| Formula | Space group | System | Functional | Calculated band gap [eV] | lab value |
|---|---|---|---|---|---|
| Fr$_2$PtH$_2$ | I4/mmm, no. 139 | - | r2SCAN | 1.54 | - |
| CaTlSCl | - | sheet, two layers, turned 180°, Tl over S | HSE06 | 1.45 | - |
| MgZnC | P4/nmm, no. 129 | m/n superlattice, m = 3, n = 3 | TM | 0.30 | - |
| ordered AgAl$_{0.5}$Ga$_{0.5}$O$_2$ | P-3m1, no. 164 | m/n superlattice, m = 1, n = 1 | TPSSh | 1.93 | - |
| ZrO2 | P42/nmc | - | GW (G0W0 from r2SCAN) | 5.74 | band gap 5.8 eV (tetragonal) |
| VSeS | P3m1, no. 156 | m/n superlattice, m = 3, n = 3 | rev-vdW-DF2 | 0.00 | - |
| USb2O6 | C2/m | - | HSE06+D3(BJ) | 2.68 | - |
| Sc$_6$Ru$_4$FeCo | P4/mmm, no. 123 | m/n superlattice, m = 2, n = 2 | HSE06 | 0.00 | - |
| FeRuSi4 | Pmma | 2 + 2 superlattice | r2SCAN | 0.00 | - |
| Ba4Pt2CuAu | R3m | 1 + 1 superlattice | rVV10 | 0.00 | - |
| fergusonite LuNbO4 | C2/c | - | TPSS | 3.83 | - |
| Ga4AsPSb2 | C2/m | 1 + 1 superlattice | HSE06 | 0.00 | - |
| HfZrN2O | I4mm | - | N12 | 1.74 | - |
| Nb4Co6SiGe | P-3m1 | 1 + 1 superlattice | WC | 0.00 | - |
| ZnSnAsP | I2$_1$2$_1$2$_1$, no. 24 | m/n superlattice, m = 1, n = 1 | HSE06 | 1.18 | - |
| delafossite AgScO$_2$ | - | - | mBJ | 2.89 | optical gap 3.8 eV (powder, diffuse reflectance) |